Computed values

Co7Al (Fm-3m) ((001) in-plane biaxial strain of +1.5%) was studied in DFT-PBEsol, where its calculated density equals 8.527 g/cm^3, its mean distance to the closest neighbouring atom equals 2.460 Å, its minimum first-shell coordination distance d_min of Al equals 2.460 Å, its longest Al–neighbour distance in the first coordination sphere equals 2.502 Å and its ε⊥ (normal to the (001) plane) equals -1.980 %.
Within rMS-RPBEl, Cr2AlC (R3m) is found to have a density of states within about 0.2 eV of the Fermi energy of 0.730 states/eV per atom and a mean Fermi velocity ⟨vF⟩ of 2.770 10⁵ m/s.
Within TM, Ti2NbWC3 (Cm) is found to have a density of states within about 0.2 eV of the Fermi energy of 0.386 states/eV per atom.
GdSH (P4/nmm) was studied in DFT-HSE06, where its computed band-gap energy equals 0.34 eV.
Measurements on In2Te3 (β, F-43m) find a formation enthalpy of -199 kJ/mol. Within MS0, In2Te3 (Fdd2) (remark: doubtful: it includes the strain energy of another functional's geometry) is found to have an E_form of -0.16 eV per atom.
C6H6N2O4S (Cc) (applied [001]–[010] shear of +2.25%) was studied in revM06, where its computed direct band gap equals 5.717 eV.
Within PBEsol+DMFT, YMnFeSi2 (F222) (ordered F222 structure) is found to have a computed band-gap energy of 0.00 eV.
Within optPBE-vdW, CeMg2Si2-type BaPd2As2 (under 3 GPa pressure) is found to have a density of states within about 0.2 eV of the Fermi energy of 0.426 states/eV per atom and a ΔH relative to I4/mmm of 6.30 meV per atom.
Fe2PtPd (Pmmm) was studied in AM05, where its net spin moment equals 1.63 μB per atom.
Cu2Al2SSe3 (P1) was studied in PET-OMat-S+D3(BJ) (machine-learned potential) (remark: without LO-TO splitting), where its ω_max(Γ) equals 427 cm-1.
CaFeSb2 (P4/nmm) (under 3 GPa pressure) was studied in DFT-PBEsol, where its a equals 4.221 Å, its lattice parameter c equals 9.658 Å, its calculated density equals 6.550 g/cm^3, its mean distance to the closest neighbouring atom equals 2.790 Å, its minimum first-shell coordination distance d_min of Ca equals 3.159 Å and its longest Ca–neighbour distance in the first coordination sphere equals 3.227 Å.
Within DFT-r2SCAN, Cr3NbZr2N6 (P3m1) is found to have a net spin moment of 0.64 μB per atom.
Within r2SCAN+D3(BJ), Ga4Bi2SeS (I-4m2) is found to have a density of states within about 0.2 eV of the Fermi energy of 0.284 states/eV per atom.
K3RhClF5 (Cm) was studied in DFT-HSE06, where its computed direct band gap equals 4.326 eV.
Within DFT (LDA), AgF2H (R-3m) is found to have an average volume per atom of 13.3 Å³/atom.
FeCoPd4Pt10 (C2/m) was studied in DFT-PBEsol, where its mean distance between the Pt site and its first-shell neighbors equals 2.709 Å.
Within r2SCAN+rVV10, FeCu3 (I4/mmm) is found to have an E_form of 0.15 eV per atom.
Experimentally, TaSe2 (P63/mmc) at ambient pressure has a volume of 21.67 Å³/atom (diffraction). Within rev-vdW-DF2, 3R-TaSe2 (R3m) (under 6 GPa pressure) is found to have an average volume per atom of 20.0 Å³/atom.
pyrochlore Ca2Ru2O7 was studied in SevenNet-0 (machine-learned potential), where its E_form equals -1.77 eV per atom.
Sc2TaCo (Imm2) was studied in DFT-r2SCAN, where its longest Co–neighbour distance in the first coordination sphere equals 2.867 Å.
Ca3HfTiMnO9 (P3m1) was studied in DFT-r2SCAN, where its average volume per atom equals 11.7 Å³/atom.
CaIrAlO6 (P-31c) was studied in SevenNet-0 (machine-learned potential), where its bulk elastic modulus equals 89 GPa.
Within DFT (LDA), ZrTe (P63mc) (remark: doubtful: it includes the strain energy of another functional's geometry) is found to have a ΔE (vs. I41md phase) of 626.4 meV per atom.
Within DFT-PBEsol, Sc4CoAg3 (P4/mmm) (+1.2% uniaxial strain along [001]) is found to have an a of 3.204 Å, a lattice parameter c of 14.14 Å, a calculated density of 6.432 g/cm^3, a mean distance to the closest neighbouring atom of 2.845 Å, a minimum first-shell coordination distance d_min of Co of 2.713 Å and a longest Co–neighbour distance in the first coordination sphere of 2.713 Å.